Calculated properties

BN in Fmm2, No. 42 was studied in GFN1-xTB (tight binding), where its calculated smallest valence-to-conduction band gap at the same k-point equals 3.853 eV. Measurements on BN (hexagonal (h-BN), P63/mmc) find a smallest direct gap of 6.45 eV (film, doped, 300 K, photocurrent excitation spectroscopy).
As2CuO2Y2Zn in P-4m2, No. 115 (under biaxial strain of +1.6% in the (110) plane) was studied in r²SCAN, where its strain along the (110) plane normal equals -1.021 %.